NeFe2F6 (Fm-3m)
functional: r²SCAN+U
formation energy: -2.33 eV/atom

rhombohedral CsTl4I5 (R-3m, rhombohedral)
functional: DFT-PBE
net magnetic moment: 0.00 μB/atom

BaSiF6 (R-3m)
functional: DFT (r2SCAN)
density: 4.44 g/cm³
energy above competing phases: -159 meV/atom
cohesive energy: 5.34 eV/atom
measured: density 4.279 g/cm³ (288 K)

monoclinic Ni9O10 (C2/m, monoclinic)
functional: r²SCAN+U
net magnetic moment: 0.00 μB/atom

monoclinic Hg2As3Br (C2/c, monoclinic)
functional: r²SCAN+D3
density: 7.67 g/cm³
energy above competing phases: -34 meV/atom

orthorhombic Cs2Sb3 (Fmmm, orthorhombic)
functional: HSEsol
calculated band gap: 0.56 eV

tetragonal UIr2Ge2 (P4/nmm, tetragonal)
functional: DFT-PBE
largest atomic moment: 1.96 μB
magnetisation: 0.00 T
size of the spin polarisation at Fermi level: 0.0 %
lead of parallel spins over the best other order: -44 meV per magnetic atom

orthorhombic Ba2ZrTiO6 (Amm2, orthorhombic)
functional: r²SCANh
calculated least direct gap: 4.48 eV
density: 6.05 g/cm³
energy above competing phases: 3 meV/atom

rhombohedral BiSbO3 (R-3, rhombohedral)
functional: DFT (r2SCAN)
net magnetic moment: 0.00 μB/atom

orthorhombic TaV2B4 (Immm, orthorhombic)
functional: DFT (r2SCAN)
net magnetic moment: 0.00 μB/atom

orthorhombic KCaMoF5 (Pmmm, orthorhombic)
functional: r²SCAN+U
largest atomic moment: 2.09 μB
magnetisation: 0.00 T
lead of parallel spins over the best other order: -54 meV per magnetic atom

CsAgAu2S2 (C2/m)
functional: hybrid DFT (HSE06)
calculated band gap: 2.45 eV

orthorhombic Ca2YCuS4 (Amm2, orthorhombic)
functional: DFT (r2SCAN)
density: 3.50 g/cm³
energy above competing phases: 25 meV/atom
cohesive energy: 5.02 eV/atom

Tl4Ba3O5 (R3m)
functional: r²SCAN+rVV10
density: 8.37 g/cm³
cohesive energy: 4.27 eV/atom

rhombohedral Cs3TlF6 (R-3c, rhombohedral)
functional: DFT-PBEsol
net magnetic moment: 0.00 μB/atom

orthorhombic niobium(IV) chloride (Immm, orthorhombic)
functional: DFT-PBE
volume: 31.7 Å³/atom
measured: NbCl4 (C2/m): volume 24.57 Å³/atom (diffraction)

KSnCl3 (Pnma)
functional: DFT (r2SCAN)
volume: 28.6 Å³/atom

Tl2PbBr6 (P21/c), no spin
functional: HSEsol
formation energy: -0.69 eV/atom

double perovskite Ba2MnMoO6 (Fm-3m, cubic)
functional: DFT (r2SCAN)
net magnetic moment: 0.00 μB/atom

cubic ZrTiHgZn (F-43m, cubic)
functional: DFT (r2SCAN)
formation energy: -0.14 eV/atom

trigonal K3Sn2HO3 (P-3m1, trigonal)
functional: vdW-DF3-opt2
density: 3.17 g/cm³
energy above competing phases: 139 meV/atom

triclinic K4NaAl5Te10 (P1, triclinic)
functional: HSEsol
calculated least direct gap: 3.02 eV
calculated band gap with spin-orbit coupling: 2.85 eV
density: 3.80 g/cm³
energy above competing phases: 35 meV/atom

tetragonal BeGeP2 (I-42d, tetragonal)
functional: hybrid DFT (HSE06)
calculated band gap: 1.61 eV

hexagonal boron(III) chloride (P6_3/m, hexagonal)
functional: optB86b-vdW
density: 1.93 g/cm³
energy above competing phases: -327 meV/atom
measured: BCl3 (hexagonal, P63): density 1.8 g/cm³ (calculated from crystal structure)

cubic NaPbFe2O6 (Fm-3m, cubic)
functional: DFT (r2SCAN)
volume: 10.7 Å³/atom

orthorhombic Zr5TiO2 (Pmm2, orthorhombic)
functional: DFT (r2SCAN)
volume: 17.0 Å³/atom

hexagonal Li2RhP (P6_3/mmc, hexagonal)
functional: DFT (r2SCAN)
volume: 13.8 Å³/atom

tetragonal LiV4O4F (I4/mmm, tetragonal)
functional: DFT (r2SCAN)
volume: 9.7 Å³/atom

monoclinic Ni3MnFe2O8 (Cm, monoclinic)
functional: DFT (r2SCAN)
formation energy: -1.53 eV/atom

cubic LaNiBe12 (Fm-3c, cubic)
functional: r²SCAN+rVV10
net magnetic moment: 0.00 μB/atom

cotunnite-type barium difluoride
functional: DFT (r2SCAN)
density: 5.43 g/cm³
energy above competing phases: 20 meV/atom
cohesive energy: 5.43 eV/atom
measured: density 5.409 g/cm³ (orthorhombic); BaF2 (Fm-3m): cohesive energy 1533 kJ/mol (atomization energy of the solid, per formula unit)

trigonal Na2PtC2 (P-3m1, trigonal)
functional: r²SCAN+rVV10
net magnetic moment: 0.00 μB/atom